{"formula": "L12 AuTi3", "xc": "PW91", "bulk modulus K [GPa]": 133}
{"formula": "orthorhombic SrTiO3 (strontium titanate)", "sg": "Imma", "lab value": "SrTiO3 (cubic, Pm-3m): formation enthalpy = -1684 kJ/mol", "xc": "r2SCAN meta-GGA", "ΔHf [eV/atom]": -3.50}
{"formula": "GeSiN2O", "sg": "Cm", "case": "-1.5% biaxial strain in the (001) plane", "xc": "PET-OMat-S (machine-learned potential)", "volume [Å³/atom]": 12.7}
{"formula": "monoclinic CuSbCl4", "sg": "P2/m", "xc": "DFT-LDA", "volume [Å³/atom]": 22.3}
{"formula": "cubic Cu2Se (copper(I) selenide)", "sg": "Pn-3m", "xc": "PET-OMAD-S (machine-learned potential)", "C11 [GPa]": 53.06, "C12 [GPa]": 66.75, "C44 [GPa]": -11.04}
{"formula": "monoclinic Ta3CN2", "sg": "Cm", "xc": "PET-OMat-S (machine-learned potential)", "volume [Å³/atom]": 11.7}
{"formula": "monoclinic ScGa2In3N6", "sg": "C2/m", "xc": "r2SCAN meta-GGA", "calculated band gap [eV]": 1.49}
{"formula": "trigonal ordered Na1.5Li1.5Sb", "sg": "P3m1", "xc": "DFT (PBE)", "ΔHf [eV/atom]": -0.48}
{"formula": "alpha-tantalum hemicarbide", "case": "biaxially strained by +2.4% in the (0001) plane", "xc": "DFT-LDA", "lowest optical phonon frequency at Γ (imaginary shown as negative) [cm-1]": 125.1}
{"formula": "NdMn2B2", "sg": "Fddd", "xc": "DFT (PBE)", "a [angstrom]": 6.196, "lattice constant b [angstrom]": 9.061, "unit-cell parameter c [angstrom]": 9.634}
{"formula": "tetragonal Sr2AlNbO6 (strontium aluminum niobate)", "sg": "P4/mmm", "xc": "DFT (PBEsol)", "bulk modulus K [GPa]": 177}
{"formula": "orthorhombic ordered AlP0.75As0.25", "sg": "Pmm2", "xc": "vdW-DF-cx", "average electron effective mass [m_0]": 0.30}
{"formula": "zinc-blende CdS", "sg": "F-43m", "case": "at 2 GPa", "lab value": "CdS (zincblende, F-43m) at ambient pressure: band gap = 2.4 eV (300 K, direct)", "xc": "GW (G₀W₀@PBE)", "calculated band gap [eV]": 2.01}
{"formula": "rhombohedral InAlO3", "sg": "R3m", "case": "under uniaxial strain of +1.6% in the [0001] direction, other dimensions fixed", "xc": "DFT (PBE)", "remark": "without LO-TO splitting", "highest Γ-point phonon frequency [cm-1]": 607}
{"formula": "SnSiC2", "sg": "P63mc", "case": "-0.8% biaxial strain in the (0001) plane", "xc": "DFT (PBE)", "strain along the (0001) plane normal [%]": 0.222}
{"formula": "monoclinic AgS", "sg": "C2/c", "case": "biaxially strained by -2.4% in the (001) plane", "xc": "DFT-LDA", "volume [Å³/atom]": 17.7}
{"formula": "tetragonal MgLaScO4", "sg": "I4mm", "case": "lattice parameters set to MgLaLuO4 values", "xc": "mBJ", "remark": "doubtful", "hole effective mass mh* harmonically averaged over directions [m_0]": 2.529}
{"formula": "La3In", "sg": "P63/mmc", "case": "-1.2% biaxial strain in the (10-10) plane", "lab value": "unstrained La3In (Pm-3m): volume = 32.88 Å³/atom (diffraction)", "xc": "PET-OMat-S (machine-learned potential)", "volume [Å³/atom]": 32.7}
{"formula": "ordered Hg0.5Zn0.5Cl2", "case": "ultrathin sheet, uniaxially strained in-plane by +3%, normal to a shortest lattice vector", "xc": "DFT (PBE)", "transverse in-plane strain ε_trans [%]": -2.830}
{"formula": "NaLaPt10", "sg": "P6/mmm", "xc": "PET-OMat-S (machine-learned potential)", "lowest optical phonon frequency at Γ (imaginary shown as negative) [cm-1]": 37.02}
{"formula": "monoclinic In2GeSiO7", "sg": "Cm", "case": "-2% strain applied along the [010] axis", "xc": "DFT (PBEsol)", "energy relative to the unstrained structure [meV/atom]": 1.680, "applied uniaxial stress (σ > 0 for tension) [GPa]": -2.062}
{"formula": "rock salt tin telluride", "sg": "Fm-3m", "lab value": "band gap = 0.2 eV", "xc": "DFT (PBE)", "remark": "doubtful: the gap is so narrow that the bands may be crossed or inverted", "calculated band gap [eV]": 0.06}
{"formula": "orthorhombic PbZrO3 (lead zirconate)", "sg": "Amm2", "xc": "TPSS", "remark": "doubtful: it includes the strain energy of another functional's geometry", "ΔHf [eV/atom]": -2.56}
{"formula": "AgAlSSe", "sg": "R3m", "case": "+3% biaxial strain in the (0001) plane", "xc": "DFT (PBE)", "volume [Å³/atom]": 25.0}
{"formula": "monoclinic NiCu5", "sg": "C2/m", "xc": "TPSS", "near-Fermi-level density of states (DOS, window half-width ≈ 0.2 eV) [states/eV per atom]": 0.411}
{"formula": "hexagonal CuGaSSe", "sg": "P-6m2", "xc": "PBE+D3(BJ)", "crystal density [g/cm3]": 4.725, "mean nearest-neighbour (NN) spacing [angstrom]": 2.324, "a [angstrom]": 3.675, "unit-cell parameter c [angstrom]": 14.68, "average distance from the Cu site to its 4 nearest neighbors [angstrom]": 2.342}
{"formula": "hexagonal SiC (silicon carbide)", "sg": "P-6m2", "lab value": "SiC (phase not stated): density = 3200 kg/m³, or 3.2 g/cm³ (filament)", "xc": "DFT (PBEsol)", "crystal density [g/cm3]": 3.699, "mean nearest-neighbour (NN) spacing [angstrom]": 2.084, "a [angstrom]": 2.848, "unit-cell parameter c [angstrom]": 2.562, "shortest Si nearest-neighbor distance [angstrom]": 2.084}
{"formula": "monoclinic ordered Hf0.5Zr0.5Se2", "sg": "P2_1/m", "case": "-2% strain applied along the [100] axis", "xc": "SevenNet-l3i5 (machine-learned potential)", "volume [Å³/atom]": 23.2}
{"formula": "trigonal ordered MoS1.25Se0.75", "sg": "P3m1", "case": "biaxially strained by -2% in the (0001) plane", "xc": "rev-vdW-DF2", "strain along the (0001) plane normal [%]": 0.888}
{"formula": "cubic lutetium dihydride", "case": "biaxially strained by +1.5% in the (110) plane, cell otherwise fixed", "xc": "PET-OMAD-S (machine-learned potential)", "energy relative to the unstrained structure [meV/atom]": 5.515, "average in-plane stress (tensile positive) [GPa]": 5.838}
{"formula": "monoclinic ordered Ge0.125Si0.875", "sg": "Pm", "case": "under uniaxial strain of +2.4% in the [001] direction, other dimensions fixed", "xc": "Tersoff (force field)", "energy relative to the unstrained structure [meV/atom]": 6.097, "applied uniaxial stress (σ > 0 for tension) [GPa]": 3.958}
{"formula": "TiBr2", "case": "sheet, +1.2% uniaxial strain along a shortest lattice vector", "xc": "r2SCAN+rVV10", "VBM depth below vacuum [eV]": 4.59}